DFT results

| crystal | symmetry | case | expt. | functional | remark | result |
|---|---|---|---|---|---|---|
| hafnium titanium oxide (HfTiO4) | I-4m2 | (100) slab, film thickness 7.8 Å | - | GGA-PBEsol | - | electron affinity χ 3.8 eV |
| MgY2Te4 | P-6m2 | neutral Y vacancy, 28-atom cell, from the pure elements | - | GGA-PBE | - | E_f 4.6 eV |
| InGa5N6 | Cm | C substituting for N (site 1 of 6), 1 in 18 | - | GGA-PBE | - | net spin magnetic moment per cell 1 μB; maximum spin magnetic moment on a single atom 0.252 μB |
| chalcopyrite MgN2Si | - | - | - | r2SCAN+SOC | - | volume per atom 11 Å³/atom |
| TiV3Al2C2 | P3m1 | (11-20) surface, 5.8 Å film | - | GGA-PBEsol | - | vacuum work function 3.8 eV |
| HfSeTe | P3m1 | nanosheet, 1-layer slab | - | rev-vdW-DF2 | - | near-Fermi-level density of states (DOS, window half-width ≈ 0.2 eV) 0.154 states/eV per atom |
| Al4As3GaSb2 | R3m | - | - | GGA-PBE | - | cell length a 4.192 Å; lattice constant c 51.44 Å; mass per unit volume 4.110 g/cm³; mean nearest-neighbour distance 2.526 Å; shortest interatomic contact 2.487 Å |
| bismuth cobalt aluminum oxide (Bi2CoAlO6) | Pmm2 | neutral V_O (next to 2 Al), 30 atoms per supercell | - | rev-vdW-DF2 | not the ground state | net spin magnetic moment per cell 10 μB; maximum spin magnetic moment on a single atom 2.641 μB |
| 2H ε-GaSe | - | nanosheet, 4-layer | GaSe (monolayer, P-6m2): band gap 3.5 eV (monolayer, film, scanning tunnelling spectroscopy) | PBE+D3(BJ) | - | calculated bandgap 1.1 eV |
| In2PSb | R3m | - | - | LDA | - | near-Fermi-level density of states (DOS, window half-width ≈ 0.4 eV) 0.077 states/eV per atom |
| hcp Ag | P6_3/mmc | (0001) slab, film thickness 9.5 Å | - | r²SCAN | - | near-Fermi-level density of states (DOS, window half-width ≈ 0.2 eV) 0.288 states/eV per atom |
| CSi5 | P-6m2 | neutral C vacancy, 36-atom cell | - | GFN1-xTB (tight binding) | doubtful: a label or description may not fit the structure that was computed | near-Fermi-level density of states (DOS, window half-width ≈ 0.4 eV) 0.230 states/eV per atom |